DFT results

Measurements on Cs2AgInCl6 (Fm-3m) find a highest zone-centre phonon of 298 cm⁻¹ (powder, Raman spectroscopy). Cs2AgInCl6 double perovskite was studied in DFT-PBEsol (remark: without LO-TO splitting), where its ω_max(Γ) equals 276 cm^-1.
In2GaAlO6 in P-6m2, hexagonal (-4.5% biaxial strain in (0001), no Poisson relaxation) was studied in DFT-PBE, where its lowest optical phonon frequency at Γ (imaginary shown as negative) equals 88.66 cm^-1, its ε_∞ (isotropic average) equals 3.991, its n_∞ (orientational average) equals 1.998 and its Δn (n_e − n_o) equals -0.023.